karrooite (MgO₅Ti₂), +1% isotropic strain within the (001) plane
functional: SevenNet-l3i5 (machine-learned potential)
atomic volume: 11.8 A^3/atom
experiment: unstrained MgO5Ti2 (Cmcm): volume = 11.37 Å³/atom (diffraction)

tetragonal HfSe₄Zr in #125
functional: GGA-PBEsol
atomic volume: 23.1 A^3/atom